First-principles data

B2 RuGa (Pm-3m, No. 221), biaxial ε∥ = +0.75%, (001) plane by PET-OMAD-S (machine-learned potential) → softest optical mode frequency at q = 0 (negative if unstable) 215.4 cm^-1
monoclinic CaMg5ZnCu (C2/m, No. 12) by BEEF-vdW → computed band gap 0.00 eV
CsSrH3 (Pm-3m), -1% uniaxial strain along [001] by PET-OMat-S (machine-learned potential) → E_strain 0.300 meV atom⁻¹, tension-positive uniaxial stress -0.427 GPa
Sn6SSeTe4 (Cm), on the lattice of Pb6SSeTe4 by evGW0@PBEsol → computed band gap 0.31 eV
Ti6IrBi (Pm-3) by vdW-DF-cx → V/N 16.5 Å^3/atom
LaSb2O4Cl (P4/mmm) by r2SCAN → electron effective mass m* 0.30 m_0
monoclinic Ba2BiTaO6, under uniaxial strain of +0.75% in the [001] direction by CAM-B3LYP → computed minimum direct band gap 6.438 eV, 50th-percentile optical transition energy 11.49 eV [experimental value: Ba2BiTaO6 (R-3): band gap = 3.2 eV (film, 40 nm, optical absorption)]
Na2ZnSiSe4 (I-4), at 2 GPa by DD-RSH-CAM → computed band gap 3.67 eV
Pb5S2SeTe2 (I4mm), at 1 GPa by r2SCAN → a 4.395 Å, lattice parameter c 31.52 Å, calculated density 7.825 g cm⁻³, mean nearest-neighbour (NN) spacing 2.937 Å, minimum first-shell coordination distance d_min of Se 2.881 Å, longest Se bond length in the first coordination shell 3.107 Å
tetragonal Cu2InGaS4 (I-42m, No. 121), at a pressure of 3 GPa by HSEsol → computed band gap 1.51 eV
monoclinic Zn3Hg5Se4Te4 (Cm, No. 8), P1-type order, 50% pairs of dissimilar atoms by HSE06 → computed minimum direct band gap 0.203 eV
rhombohedral CdInSbS (R3m, No. 160) by B3PW91 → V/N 30.6 Å^3/atom